trigonal Se (P3221) by HSEsol -> static dielectric constant ε_0 9.5 [observed: static permittivity = 8.5 (hexagonal (grey, metallic), at 3.3 cm wavelength)]
cubic NiO by PBEsol -> static dielectric constant ε_0 31.7 [observed: static permittivity = 11.9 (bulk)]
zircon-type TbPO4 by r2SCAN -> static dielectric constant ε_0 8.7 [observed: static permittivity = 8.5 (ceramic, microwave frequency)]
BaNd2CuO5 (P4/mbm) by r²SCAN+rVV10, with HSE06's ε∞ -> static dielectric constant ε_0 19.2 [observed: static permittivity = 22.1 (ceramic, microwave frequency)]
ZrSe3 (P21/m) by r²SCAN+D3 -> static dielectric constant ε_0 12.5
Ag2Mo2O7 (P-1) by revPBE (remark: it relaxed far from the starting structure) -> static dielectric constant ε_0 4.6 [observed: static permittivity = 13.3 (ceramic, microwave, sintered at 460 C)]
LiF (Fm-3m) by r²SCAN+D3 -> static dielectric constant ε_0 7.9 [observed: static permittivity = 8.9]
MgGa2S4 (C2/c) by PBE -> static dielectric constant ε_0 10.2
scheelite-type SrMoO4 (I41/a) by PBE+U -> static dielectric constant ε_0 10.4 [observed: static permittivity = 9.49 (ceramic, microwave frequency)]
cubic SrGeO3 by r2SCAN -> static dielectric constant ε_0 19.6 [observed: static permittivity = 100 (perovskite, approximate, powder compact, capacitance at 100 kHz, decompressed high-pressure phase, far-IR reflectivity and capacitance)]
chalcostibite CuSbS2 by PBE+D3 -> static dielectric constant ε_0 28.9 [observed: static permittivity = 100 (295 K, at 10 GHz, along chain axis)]
rock-salt CaO (Fm-3m) by PBEsol -> static dielectric constant ε_0 15.7 [observed: static permittivity = 11.8 (ceramic, at 1 MHz)]
BaLa2ZnO5 (I4/mcm) by r2SCAN -> static dielectric constant ε_0 31.0 [observed: static permittivity = 20.3 (ceramic, microwave frequency)]
MgO (Fm-3m) by PBE -> static dielectric constant ε_0 11.2 [observed: static permittivity = 9.83 (low frequency)]
B4C (Cm) by r²SCAN+rVV10 -> static dielectric constant ε_0 7.8 [observed: B4C (rhombohedral, R-3m): static permittivity = 10]
cubic perovskite RbCoF3 by r²SCAN+rVV10, with PBEsol+U's ε∞ -> static dielectric constant ε_0 6.3 [observed: static permittivity = 6.14 (capacitance at 100 kHz)]
alpha-CsCl by HSEsol -> static dielectric constant ε_0 7.9 [observed: static permittivity = 7.2 (infrared reflectivity oscillator fit)]
Ba3NiTa2O9 (P-3m1) by r²SCAN+D4, with HSE06's ε∞ -> static dielectric constant ε_0 24.8 [observed: static permittivity = 23 (polycrystal, microwave permittivity)]
sphalerite (ZnS) by BLYP -> static dielectric constant ε_0 10.1 [observed: static permittivity = 7.9 (sphalerite, at radio frequency)]
Bi12GeO20 (I23) by PBE -> static dielectric constant ε_0 41.2 [observed: static permittivity = 38 (constant strain)]
alpha-Al2O3 (R-3c) by r2SCAN -> static dielectric constant ε_0 9.8 [observed: static permittivity = 9.4 (alumina substrate ceramic)]
perovskite BaZrS3 (Pnma) by LDA -> static dielectric constant ε_0 64.1 [observed: static permittivity = 80 (distorted perovskite (GdFeO3 type), single crystal, impedance spectroscopy)]
paraelectric SbSI by r²SCAN+D4 -> static dielectric constant ε_0 161.0 [observed: SbSI (phase not stated): static permittivity = 2000 (273 K, at 100 kHz)]
zinc-blende GaP by r²SCANh -> static dielectric constant ε_0 10.9 [observed: static permittivity = 11.1 (zincblende, 300 K)]
rock-salt SrO by r²SCAN+rVV10 -> static dielectric constant ε_0 16.2 [observed: static permittivity = 13]
monoclinic perovskite BiMnO3 (C2/c) by BLYP -> static dielectric constant ε_0 48.6 [observed: static permittivity = 30 (monoclinic perovskite, ceramic, dielectric spectroscopy with THz and IR spectra)]
DyFeO3 orthoferrite by HSE06 -> static dielectric constant ε_0 25.6 [observed: static permittivity = 24.2 (along b, 2 K, LCR meter at 27 kHz)]
rock-salt RbF (Fm-3m) by r²SCAN+D4 -> static dielectric constant ε_0 6.0 [observed: static permittivity = 6.48 (290 K)]
tetragonal AgGaS2 by revPBE -> static dielectric constant ε_0 10.7 [observed: static permittivity = 8.37 (chalcopyrite)]
rutile MgF2 by r²SCAN+rVV10 -> static dielectric constant ε_0 5.1 [observed: static permittivity = 5.5]
orthorhombic PrScO3 by PBE0 -> static dielectric constant ε_0 23.1 [observed: PrScO3 (Pnma): static permittivity = 29 (film, along b, microwave microscopy)]
cubic Na2WO4 by PBE+U -> static dielectric constant ε_0 6.5 [observed: static permittivity = 5.8 (ceramic, microwave frequency, cold sintered, >92% dense)]